DFT results

At the vdW-DF3-opt2 level, rhombohedral bismuth selenide shows a formation energy of -0.4 eV/atom. Measurements on Bi2Se3 (R-3m) find a formation enthalpy of -0.2894 eV/atom (powder, 298 K, EMF of concentration cells).